r²SCAN+rVV10 run on CuC₅ [P3̄m1] finished: mass density = 3.70 g/cc, E_hull (compound itself excluded from the hull) = 24 meV/atom, E_coh = 7.09 eV per atom, N(EF) = 0.05 per eV per atom
r2SCAN run on PtInSi₂ [P2₁/m] finished: mass density = 7.87 g/cc, E_hull (compound itself excluded from the hull) = 47 meV/atom, E_coh = 4.71 eV per atom, N(EF) = 0.23 per eV per atom
r²SCANh run on Cs3Bi2CuS5 [R3m] finished: total magnetic moment per atom = 0.00 μB/atom
r2SCAN run on CsLi₂As(111) slab [I4₁/amd] finished: valence band maximum below the vacuum level = 2.34 eV
r²SCAN+rVV10 run on thallous sulfide (Tl₂S) [P3̄m1], (0001) surface finished: surface energy = 0.18 J/m2
r²SCAN+rVV10 run on CoIn₂Te₄ [P3m1] finished: energy gain ΔE of the spin-spiral (SS) state vs. the lowest collinear state = 2.4 meV per magnetic atom, turn angle per unit length of the magnetic spiral = 561 ° per nm, modulation period of the spiral spin structure = 6 Å, angle away from parallel or antiparallel alignment for the spiral's nearest rotating spins = 60 degrees
r²SCAN+D4 run on VWS₈ [P1] finished: cell volume per atom = 23.1 Å³ per atom
r2SCAN run on AgHg₂Si₂F₁₃(101̄) slab [P1̄] finished: surface energy = 0.16 J/m2
r²SCAN+rVV10 run on Sb2Se3 [C2/m] finished: cell volume per atom = 27.8 Å³ per atom [lab value: Sb2Se3 (Pnma): volume 27.09 Å³/atom (diffraction)]
r²SCAN+U run on Li₃Mg₂Ni₂RuO₈ [Cmm2] finished: bulk modulus B0 = 143 GPa
r²SCAN+rVV10 run on Pt₃P₇ [P1] finished: cell volume per atom = 16.1 Å³ per atom
r2SCAN run on ilmenite-type CaPbO3 [R-3] finished: ΔHf = -1.96 eV per atom
a learned potential, on a structure that the potential relaxed and DFT didn't run on BaMnCrV₂O₉H [P2₁/m] finished: equilibrium volume V0 from ML force field relaxation only (no DFT relaxation) = 12.90 Å³ per atom, formation energy from a machine-learning potential on its own relaxed structure without DFT relaxation = -2.434 eV per atom, machine-learned force field energy above the hull of competing phases (MLFF-optimised geometry, not optimised by DFT) = 28 meV/atom
r2SCAN run on Nb6TcBi [Pm-3] finished: cell volume per atom = 18.2 Å³ per atom
r2SCAN run on TaVNi₄ [P4/mmm] finished: cell volume per atom = 12.1 Å³ per atom
r²SCAN+rVV10 run on NbCo₂ [C2/m] finished: total magnetic moment per atom = 0.00 μB/atom
r²SCAN+rVV10 run on cobalt(II) telluride (CoTe) [P4/nmm] finished: largest local moment = 1.59 Bohr magnetons, magnetisation μ0M = 0.00 T, magnitude of the spin polarization at the Fermi level = 0.00 %, energy advantage of parallel spin alignment over the best alternative arrangement = -26 meV per magnetic atom
r2SCAN run on VWNi₂ [P2₁/m] finished: total magnetic moment per atom = 0.00 μB/atom
r2SCAN run on MnGa(001) slab [Pmma] finished: surface energy = 1.11 J/m2
r2SCAN run on TaRh₃Ge [Pnma] finished: mass density = 12.90 g/cc, E_coh = 6.24 eV per atom, N(EF) = 0.323 per eV per atom
PBEsol run on BaNiC₂ [P4/mmm] finished: cell volume per atom = 20.5 Å³ per atom
r2SCAN run on CeVSe₃ [Cmcm] finished: ΔHf = -1.59 eV per atom
r²SCAN+rVV10 run on Sb₃SeS₃ [P1̄] finished: cell volume per atom = 27.6 Å³ per atom
r2SCAN run on Sc₂Fe₃Co [P4₃32] finished: total magnetic moment per atom = 1.12 μB/atom
r2SCAN run on Sc₄ZrN₂ [P6₃/mmc] finished: ΔHf = -1.20 eV per atom
r2SCAN run on defect chalcopyrite cadmium gallium telluride finished: ΔHf = -0.47 eV per atom
r2SCAN run on Zr₂SiN₄ [Pbam] finished: cell volume per atom = 10.6 Å³ per atom
r2SCAN run on Ga₂B₃ [P3̄m1] finished: mass density = 4.20 g/cc, E_hull (compound itself excluded from the hull) = 218 meV/atom, E_coh = 4.63 eV per atom, N(EF) = 0.15 per eV per atom
r2SCAN run on Mn2Fe3 [Cmme], (130) surface finished: surface energy = 2.28 J/m2
HSE06 run on BaYNiO₄ [Pnma] finished: cell volume per atom = 12.9 Å³ per atom
r²SCAN+U run on Ni₂TiSiO₆ [P1̄] finished: calculated energy band gap = 2.99 eV
r²SCAN+rVV10 run on Mg₂(BO₃)(OH) [P2₁] finished: min. optical phonon freq. (Γ point) = 95 cm^-1, maximum zone-center phonon frequency with LO-TO splitting = 3588 cm^-1